DFT results

formula; space group; observed; functional; remark; result
CsCu2F6; I41/amd; -; r²SCAN; -; "density 4.67 g/cm³; energy above competing phases -47 meV/atom; cohesive energy 3.67 eV/atom; states at Fermi level 0.11 per eV per atom"
ordered GeTe₀.₅Se₀.₅; P6₃mc; -; r²SCAN+D4; -; volume 26.3 Å³ per atom
Lu₂SCl₄; P1̄; -; GGA-PBE; -; volume 27.7 Å³ per atom
grattarolaite (Fe₃O₃(PO₄)); -; -; r²SCAN; -; calculated least direct gap 1.85 eV
Mg₂IrGa; Fm3̄m; -; r²SCAN; -; magnetic moment 0.00 μB per atom
Sc4Rh7Al6; Im-3m; -; r²SCAN; -; magnetic moment 0.00 μB per atom
MgAl₂S₄ (magnesium thioaluminate); Fd3̄m; -; HSE; -; formation energy -1.34 eV per atom
Li₄ZnIrO₆; C2; -; r²SCAN; -; formation energy -1.66 eV per atom
K₃LuCl₆; P2₁/c; -; GGA-PBE; -; "density 2.63 g/cm³; energy above competing phases -26 meV/atom; cohesive energy 3.70 eV/atom"
LaRh₃Ge₂; P6/mmm; -; r²SCAN; -; formation energy -0.88 eV per atom
LiCrCl4; P2/c; -; GGA-PBE; -; "largest atomic moment 2.66 μB; magnetisation 0.00 T; lead of parallel spins over the best other order -1 meV per magnetic atom"
Sr₂BiFeO₆; R32; -; r²SCAN+U; -; "largest atomic moment 3.90 μB; magnetisation 0.00 T; lead of parallel spins over the best other order -176 meV per magnetic atom"
LiCu2O2; C2/m; LiCu2O2 (Pnma): formation enthalpy = -555.8 kJ/mol (powder, 298 K, HCl solution calorimetry at room temperature); r²SCAN; -; formation energy -1.10 eV per atom
NbCo₄Pt₅; Pmmm; -; r²SCAN; -; "density 15.53 g/cm³; energy above competing phases 56 meV/atom; cohesive energy 5.68 eV/atom; states at Fermi level 0.47 per eV per atom"
FeSO₄ (iron(II) sulfate); I4̄; FeSO4 (phase not stated): density = 3.65 g/cm³; r²SCAN+U; -; "density 2.64 g/cm³; energy above competing phases 78 meV/atom"
BaMnSbF; P4/nmm; -; r²SCAN; -; magnetic moment 0.00 μB per atom
Lu₃GaO₆; Cmc2₁; -; r²SCAN; -; formation energy -3.42 eV per atom
PdPtBr₄; R3̄; -; r²SCAN+rVV10; -; "density 5.70 g/cm³; energy above competing phases 72 meV/atom; cohesive energy 3.02 eV/atom"
U3Mn2FeGe3; Imm2; -; r²SCAN; -; formation energy -0.28 eV per atom
Cs₂Cr₃S₄; Cm; -; r²SCAN; -; volume 27.4 Å³ per atom
Cr₂NbWO₈; Cmmm; -; r²SCAN; the magnetic order is undecided; magnetic moment 0.00 μB per atom
Tl2AgGaF6; R3; -; HSE; -; calculated band gap 4.38 eV
Y3Mg4Al2; P-62m; -; GGA-PBE; -; calculated band gap 0.00 eV
BaBiO₂I; Cmcm; -; DD-r²SCANH with spin-orbit coupling; -; calculated band gap 4.58 eV
OsBe₂; Fd3̄m; -; r²SCAN; -; formation energy -0.29 eV per atom
Mn2FeO4Br; P4/nmm; -; GGA-PBE; -; magnetic moment 0.62 μB per atom
Au₂SbTe₃; R3̄; -; the learned potential PET-MAD, at its own relaxed structure and not DFT's; -; "volume in a learned potential, at its own relaxed structure 27.33 Å³ per atom; formation energy in a learned potential, at its own relaxed structures -0.013 eV per atom; energy above rivals in a learned potential, at its own relaxed structures 100 meV per atom"
Ba₃FeO₄; R3̄c; -; r²SCAN+U; -; formation energy -2.57 eV per atom
LiMn₃O₄; C2/m; -; r²SCAN+U; -; magnetic moment 0.06 μB per atom
CsScTe₂; I4̄2d; -; HSEsol; -; magnetic moment 0.00 μB per atom
KCl₃ (potassium trichloride); Pnma; -; G0W0 from r²SCAN, before the exciton; -; calculated band gap by G0W0, before the exciton 5.45 eV
Cu2FeI4; I-42m; -; r²SCAN+rVV10; -; calculated least direct gap 0.73 eV